Simulation summary

compound, space group, functional, result, experiment
GaCuS₂, Pna2₁, PBE, theoretical smallest valence-to-conduction band separation at the same k-point 0.77 eV, "GaCuS2 (chalcopyrite, I-42d): band gap 2.4 eV (300 K)"
InHfTaO6, P-1, r2SCANh, theoretical smallest valence-to-conduction band separation at the same k-point 4.82 eV; theoretical E_gap with SO coupling 4.81 eV; crystal density 9.18 g cm⁻³; formation energy with respect to competing phases 51 meV/atom, -
beta-PbO, Pbcm, HSE06+D3, theoretical smallest valence-to-conduction band separation at the same k-point 3.20 eV; crystal density 10.03 g cm⁻³; formation energy with respect to competing phases 10 meV/atom, "density 9520 kg/m³ (massicot, β); PbO (P4/nmm): smallest direct gap 2.84 eV (300 K, optical absorption)"
Ba2CdReO6, Fm-3m, r²SCAN, theoretical smallest valence-to-conduction band separation at the same k-point 0.24 eV, -
tetragonal PdS, -, r²SCAN, theoretical smallest valence-to-conduction band separation at the same k-point 0.30 eV, "band gap 1.6 eV (approximate, n-type)"
LiGeBO₃, P1̄, HSE06, theoretical smallest valence-to-conduction band separation at the same k-point 4.56 eV; crystal density 3.01 g cm⁻³, -
BaCaMo2O8, C2/c, HSE06, theoretical smallest valence-to-conduction band separation at the same k-point 6.00 eV; crystal density 3.64 g cm⁻³; formation energy with respect to competing phases 24 meV/atom, -
GaCsTeS, Immm, HSE06, theoretical smallest valence-to-conduction band separation at the same k-point 2.44 eV, -
SiHF3, P21/c, HSE06, theoretical smallest valence-to-conduction band separation at the same k-point 10.08 eV, -
NO₂Br, Pnma, r2SCAN+rVV10, theoretical smallest valence-to-conduction band separation at the same k-point 3.12 eV, -
K₂SbAs₃Te₂, P2₁/m, HSE06, theoretical smallest valence-to-conduction band separation at the same k-point 1.54 eV; theoretical E_gap with SO coupling 1.49 eV, -
AuLi₂Cl₃, R3̄m, HSE06, theoretical smallest valence-to-conduction band separation at the same k-point 4.73 eV, -